Simulation summary

At the hybrid DFT (HSE06) level, CsBa2Br5 (P2_1/c) shows a calculated least direct gap of 5.63 eV.
According to hybrid DFT (HSE06), TlYSe2 (R-3m) has a calculated least direct gap of 2.58 eV.
At the DFT (r2SCAN) level, AgCuO2 (P63/mmc) shows a calculated least direct gap of 0.60 eV.
According to HSE06+D3, SnS2Cl2 (P2_1/c) has a calculated least direct gap of 3.09 eV, a density of 3.62 g/cm³ and an energy above competing phases of 68 meV/atom.
According to hybrid DFT (HSE06), Li2BeS2 (P-4m2) has a calculated least direct gap of 3.67 eV.
According to hybrid DFT (HSE06), Si(BO3)Cl (Cc) has a calculated least direct gap of 7.96 eV.
According to hybrid DFT (HSE06), Cs2CaMgCl6 (P4/mmm) has a calculated least direct gap of 6.48 eV.
According to hybrid DFT (HSE06), RbI2 (P4/mmm) has a calculated least direct gap of 2.32 eV.
According to hybrid DFT (HSE06), Y4Ge3SiO14 (R-3m) has a calculated least direct gap of 5.54 eV.
At the hybrid DFT (HSE06) level, TlBeAsS3 (Cmce) shows a calculated least direct gap of 2.26 eV.
According to hybrid DFT (HSE06), CaYOF3 (P4/nmm) has a calculated least direct gap of 6.67 eV.
According to hybrid DFT (HSE06), TlAlO2 (Ima2) has a calculated least direct gap of 3.76 eV.
According to hybrid DFT (HSE06), lead antimonate (Pb2Sb2O7) (Ima2) has a calculated least direct gap of 3.34 eV.
At the optB86b-vdW level, TlBiCl6 (C2/m) shows a calculated least direct gap of 1.81 eV.
According to DFT (r2SCAN), Cs2CaHf11N16 (P-3m1) (no spin) has a calculated least direct gap of 1.99 eV.
According to hybrid DFT (HSE06), LaB3O6 (Pca21) has a calculated least direct gap of 7.36 eV.
According to hybrid DFT (HSE06), Tl3CdCl5 (I4/mcm) has a calculated least direct gap of 3.51 eV.
According to hybrid DFT (HSE06), Ga3AlO6 (R3) has a calculated least direct gap of 5.39 eV. When Al0.5Ga1.5O3 (alloy, monoclinic beta, C2/m) is measured, the band gap is 5.15 eV (film, XPS energy loss onset).
According to hybrid DFT (HSE06), cubic K2SnCl6 (Fm-3m) has a calculated least direct gap of 3.72 eV.
According to HSE06+D3, 1T-germanium diiodide has a calculated least direct gap of 2.50 eV, a density of 5.34 g/cm³ and an energy above competing phases of -66 meV/atom. In the lab, it shows a band gap of 2.59 eV (optical measurement).
According to hybrid DFT (HSE06), chalcopyrite CuBSe2 (I-42d) has a calculated least direct gap of 2.39 eV.
According to hybrid DFT (HSE06), LiClO3 (R-3) has a calculated least direct gap of 6.78 eV.
At the hybrid DFT (HSE06) level, Ra2ZnMoO6 (Fm-3m) shows a calculated least direct gap of 3.66 eV.
At the HSE06+D3 level, PbHfSnO6 (P4_2nm) shows a calculated least direct gap of 3.15 eV, a density of 8.80 g/cm³ and an energy above competing phases of 43 meV/atom.
At the rev-vdW-DF2 level, TlBaOBr (P2_1/m) shows a calculated least direct gap of 2.44 eV.
According to hybrid DFT (HSE06), BaSbO3 (Fm-3m) has a calculated least direct gap of 2.70 eV. As measured, it has a smallest direct gap of 2.54 eV (breathing-distorted cubic perovskite, powder, 300 K, diffuse reflectance spectroscopy).
At the hybrid DFT (HSE06) level, Ge2SeS (P2_1/m) shows a calculated least direct gap of 1.57 eV. Experiment gives Ge2SeS (alloy, Pnma) a smallest direct gap of 1.38 eV (polarised absorption and photoreflectance).
At the hybrid DFT (HSE06) level, lithium aluminum disulfide (LiAlS2) (F-43m) shows a calculated least direct gap of 1.21 eV.
According to DFT (r2SCAN), CaAlSiH (P3m1) has a calculated least direct gap of 1.45 eV.
According to hybrid DFT (HSE06), Cs2PdI4 (P4/mmm) has a calculated least direct gap of 2.27 eV.
According to hybrid DFT (HSE06), Hg3TeO6 (Ia-3) has a calculated least direct gap of 2.54 eV.
At the hybrid DFT (HSE06) level, Li3SbSe4 (P-43m) shows a calculated least direct gap of 2.79 eV.